When the (11-20) face of trigonal HgZnS2 in P3m1 (7.9 Å slab) is calculated with GLLB-SC, the calculated minimum direct band gap is 2.871 eV. We ran PBE0@PBE on the (1 1 0) face of zincblende GaP (15.6 Å slab) and found that its calculated minimum direct band gap is 3.133 eV. In the lab, bulk GaP (F-43m) shows a smallest direct gap of 2.77 eV (E0 transition). We ran r²SCAN+D3(BJ) on a two-dimensional crystal of monoclinic HfPtS4 in C2/m (1 ML) and found that its calculated minimum direct band gap is 1.379 eV. We ran PBE0@PBE on the (0 1 0) face of double perovskite Sr2ZnWO6 in P21/c (8.4 Å slab) and found that its calculated minimum direct band gap is 4.895 eV. When a two-dimensional crystal of orthorhombic WMoS4 in Pmmn (1 ML) is calculated with HSE06@PBE, the calculated minimum direct band gap is 2.372 eV. Experiment gives bulk WMoS4 (alloy, P63/mmc) a smallest direct gap of 1.92 eV (80 K, reflectance). We ran PBE+D3 on the (11-20) face of trigonal Mg2CdZnO4 in P3m1 (5.0 Å slab) and found that its calculated minimum direct band gap is 1.819 eV. We ran DFT-PBE on the (11-20) face of trigonal CdHgZnSe3 in P3m1 (6.3 Å slab) and found that its calculated minimum direct band gap is 1.339 eV. We ran DFT (LDA) on the (1 0 0) face of tetragonal In2GaSb3 in I-4m2 (9.0 Å slab) and found that its calculated minimum direct band gap is 0.489 eV. We ran HSEsol on chalcopyrite CuGaSe2 in I-42d and found that its calculated minimum direct band gap is 1.026 eV. Experimentally, it has a band gap of 1.68 eV (bulk). When the (11-20) face of anti-CdCl2-type Cs2O in R-3m (8.2 Å slab) is calculated with HSEsol, the calculated minimum direct band gap is 1.744 eV. Measurements on bulk Cs2O (R-3m) find a smallest direct gap of 2.2 eV (powder, 4.2 K, optical absorption). We ran DFT-r2SCAN on the (0 0 1) face of monoclinic AuTeI in P21/c (10.7 Å slab) and found that its calculated minimum direct band gap is 1.305 eV. When bulk AuTeI (P21/c) is measured, the optical gap is 0.9 eV (approximate value, spectral reflectance). We ran BLYP on the (1 0 0) face of low cristobalite (SiO2) (10.2 Å slab) and found that its calculated minimum direct band gap is 2.239 eV. Measurements on bulk SiO2 (P42/mnm) find an optical gap of 8.75 eV (single crystal, 290 K, optical absorption threshold). We ran DFT-PBEsol on the (1 0 0) face of tetragonal HfO2 in P42/nmc (12.6 Å slab) and found that its calculated minimum direct band gap is 3.585 eV. Measurements on bulk HfO2 (monoclinic, P21/c) find a smallest direct gap of 5.61 eV (powder, 300 K, diffuse reflectance). We ran DFT (LDA) on the (0 1 0) face of monoclinic SnGe in P21/m (d_slab = 8.8 Å, hydrogen termination) and found that its calculated minimum direct band gap is 0.500 eV. When a sheet of BAs in P63/mmc (3 layers) is calculated with optB88-vdW, the calculated minimum direct band gap is 0.265 eV. Measurements on bulk BAs (zinc blende, F-43m) find a smallest direct gap of 4.12 eV (300 K, spectroscopic ellipsometry). We ran rev-vdW-DF2 on a two-dimensional crystal of trigonal MoSeTe in P3m1 (3 monolayers) and found that its calculated minimum direct band gap is 1.256 eV. When a film, in (0001) orientation, of Al2O3 (approximately 9 Å thick, with Ga on the outermost Al sites) is calculated with r²SCAN+D3(BJ), the calculated minimum direct band gap is 4.612 eV. When Cd2SeTe in P3m1 is calculated with HSE06@PBE, the calculated minimum direct band gap is 0.825 eV. When a two-dimensional crystal of FeOCl-type TiNBr (2 monolayers) is calculated with DFT (LDA), the calculated minimum direct band gap is 0.434 eV. When CsRbTiF6 in P3m1 is calculated with DFT-PBEsol, the calculated minimum direct band gap is 5.042 eV. When monoclinic Ga4AlAs4Sb in Cm is calculated with DFT-PBEsol, the calculated minimum direct band gap is 0.310 eV. When the (1 0 0) face of tetragonal Sc2S2Se in I-4m2 (7.6 Å slab) is calculated with HSE06+D3(BJ), the calculated minimum direct band gap is 1.334 eV. We ran DFT-PBE on the (1 0 0) face of tetragonal Sr2ZrSnO6 in P4/mbm (8.7 Å slab) and found that its calculated minimum direct band gap is 2.227 eV. We ran HSE06@PBE on trigonal PtAsF in P3m1 and found that its calculated minimum direct band gap is 2.108 eV.